| Formula | Space group | Functional | Result | measured |
|---|---|---|---|---|
| FeRhO2(OH)2 | P21/c, #14 | r2SCAN meta-GGA | bulk modulus 194 GPa | - |
| Lu2MnPd2 | Cmce, #64 | r2SCAN meta-GGA | largest atomic moment 3.95 μB; magnetisation 0.00 T; size of the spin polarisation at Fermi level 0.0 %; lead of parallel spins over the best other order -72.7 meV per magnetic atom | - |
| hawleyite (CdS) | - | r2SCAN meta-GGA | formation energy -0.8 eV/atom | formation enthalpy = -147.6 kJ/mol, or -0.7651 eV/atom (powder, 298 K, oxide melt drop solution calorimetry) |
| CdTi(BO3)2 | R-3c, #167 | r2SCAN meta-GGA | theoretical band gap 3.2 eV | - |
| P2S8 | C2221 | r²SCAN+D4 | theoretical band gap 1.8 eV | - |
| LaPd3O6 | C2/m | r2SCAN meta-GGA | net magnetic moment 0.0 μB/atom | - |
| CrSbO4 | P-421m, #113 | r²SCAN+U+rVV10 | density 6.11 g/cm³; energy above competing phases -115 meV/atom | - |
| LuBiSe3 | P21/m, #11 | HSE06 hybrid DFT | theoretical least direct gap 2.16 eV | - |
| K2Ba2V3F12 | P3, #143 | r²SCAN+rVV10 | volume 14 Å³/atom | - |
| CaNiSi | Imm2, #44 | r2SCAN meta-GGA | volume 17 Å³/atom | - |
| CsGeBr2Cl | Cm, #8 | rev-vdW-DF2 | formation energy -1.3 eV/atom | - |
| KNa2BO3 | Pmmn, #59 | G0W0@r²SCAN, before the exciton | theoretical band gap by G0W0, before the exciton 6.35 eV | - |
| HgAl2CrCl8 | P-4, #81 | r²SCAN+U | volume 29 Å³/atom | - |
| Sc2Zr2As3S | P4/mmm, #123 | r2SCAN meta-GGA | net magnetic moment 0.0 μB/atom | - |
| Cs2AgMnCl5 | Pmn21 | r2SCAN meta-GGA | largest altermagnetic splitting 0.31 eV; mean altermagnetic splitting 0.046 eV; lead of the best altermagnetic order over the best other 0.7 meV per magnetic atom | - |
| RbMn4SbTe3 | Cmcm, #63 | r²SCAN+rVV10 | theoretical least direct gap 1.26 eV | - |
| Ca2Mn2AsBr5 | P-3m1, #164 | r²SCAN+U+rVV10 | density 3.92 g/cm³; energy above competing phases -62 meV/atom | - |
| LuZrCo2Si6 | Amm2, #38 | a learned potential, at 300 K with vibrations, on a structure that the potential relaxed and DFT didn't | volume at 300 K with vibrations by a learned potential 15.31 Å³ per atom | - |
| Fe3VO6 | R32 | r²SCAN+U | formation energy -1.9 eV/atom | - |
| NaMnGa2O5 | C2/m, #12 | r²SCAN+U | volume 11 Å³/atom | - |
| HfZrCoAs | P21/m, #11 | r2SCAN meta-GGA | volume 17 Å³/atom | - |
| K2Se2 | P-62m, #189 | r²SCAN+rVV10 | volume 34 Å³/atom | - |
| LiVSb2O7 | P-1, #2 | r²SCAN+U | volume 11 Å³/atom | - |
| TlLuSe2 | R-3m | HSE06 hybrid DFT | theoretical band gap 1.5 eV | - |